First-principles data

According to DFT (PBEsol), Ga1 O3 Y1 (space group R3c, no. 161) has a mean electron effective mass of 0.45 electron masses.

According to rVV10, cinnabar-type HgSe (space group P3221) (+1.5% biaxial strain in the (11-20) plane) has a lowest optical phonon at the zone centre (negative if imaginary) of 27.83 cm⁻¹.

At the DFT (r2SCAN) level, Cd2 Se1 Te3 Zn2 (space group Amm2, no. 38) shows a density of 5.617 g/cm³, a mean distance to the nearest neighbour of 2.624 Å, a lattice constant a of 4.376 Å, a lattice constant b of 8.799 Å, a lattice constant c of 12.55 Å and a mean distance from the Zn site to its 4 nearest neighbours of 2.624 Å.

According to hybrid DFT (HSE06), Bi1 Br6 Cs2 Li1 (space group Fm-3m, no. 225) has a computed smallest direct gap of 4.120 eV.

At the DFT (PBEsol) level, Mg2GeO4 (space group Fd-3m) (+1.2% uniaxial strain along [001]) shows a volume of 10.1 Å³ per atom. Experiment gives unstrained Mg2GeO4 (Fd-3m) a volume of 10.01 Å³/atom (diffraction).

According to hybrid DFT (HSE06), CsGeSbI6 (space group P312) (at 2 GPa) has a computed smallest direct gap of 2.820 eV.

At the DFT (PBEsol) level, Pt1 Si1 Sn2 Sr1 (space group I4mm, no. 107) shows a density of states within about 0.2 eV of the Fermi level of 0.278 states/eV per atom.

According to r²SCAN+SOC, N2 Ta1 Y1 (space group R-3m, no. 166) has a density of states within about 0.2 eV of the Fermi level of 0.320 states/eV per atom and a mean Fermi velocity of 6.194 10⁵ m/s.

According to hybrid DFT (HSE06), In3 La1 Pt1 (space group I4mm, no. 107) has a density of states within about 0.2 eV of the Fermi level of 0.401 states/eV per atom.

According to hybrid DFT (HSE06), Ge3 S1 Sn1 Te3 (space group Pm, no. 6) has a formation energy of -0.10 eV per atom.

At the vdW-DF3-opt2 level, Al1 Ga1 Nb1 Ti1 (space group Pmmm, no. 47) (biaxial ε_∥ = -1%, (100) plane) shows a volume of 15.8 Å³ per atom.

According to r²SCAN+D3(BJ), Cl1 H1 S1 Zr1 (space group R3m, no. 160) (uniaxial strain ∥ [1-100]: -2.4%) has a mean transverse strain of 0.500 %.

According to DFT (PBEsol), K2 Te5 (space group C2/m, no. 12) has a lowest optical phonon at the zone centre (negative if imaginary) of 42.54 cm⁻¹.

According to DFT (PBEsol), Cs2RbKH4 (space group Cmmm) has a bulk modulus of 11 GPa.

According to DFT (r2SCAN), rhombohedral ScCuO2 (biaxial ε_∥ = +1.5%, (11-20) plane) has a computed band gap of 2.39 eV. As measured, unstrained ScCuO2 (3-layer polytype, R-3m) has an optical gap of 3.88 eV (powder, UV-vis absorption spectra).

According to hybrid DFT (HSE06), Ba2Sr2CaO5 (space group Cm) has a formation energy of -2.67 eV per atom.

According to DFT (LDA), Au2 Zn1 Zr1 (space group Fm-3m, no. 225) has a density of states within about 0.2 eV of the Fermi level of 0.371 states/eV per atom and a mean Fermi velocity of 7.040 10⁵ m/s.

According to hybrid DFT (HSE06), Al1 As3 Ga3 P1 (space group Amm2, no. 38) (biaxial ε_∥ = +1.5%, (001) plane) has a volume of 22.7 Å³ per atom.

According to OFR2, In4Co4BiSb3 (space group P-43m) (-1% uniaxial strain along [110]) has a density of states within about 0.4 eV of the Fermi level of 0.776 states/eV per atom.

At the DFT (LDA) level, Al1 Ga3 O10 Sr4 (space group Fmm2, no. 42) (with the lattice vectors of Ca4AlGa3O10) shows a computed smallest direct gap of 2.763 eV.

At the DFT (PBEsol) level, TiV (space group Pm-3m) (remark: not the ground state; doubtful) shows a bulk modulus of 148 GPa.

According to DFT (PBEsol), Sb1 Ta3 (space group Pm-3n, no. 223) has a lowest optical phonon at the zone centre (negative if imaginary) of 88.90 cm⁻¹.

According to DFT (r2SCAN), Al5 As2 Ga2 Sb5 (space group R3m, no. 160) has a computed band gap of 0.71 eV.

At the hybrid DFT (HSE06) level, As4 Cd1 Ge2 Mg1 (space group I-4, no. 82) (at 3 GPa) shows a change in volume of -4.388 %.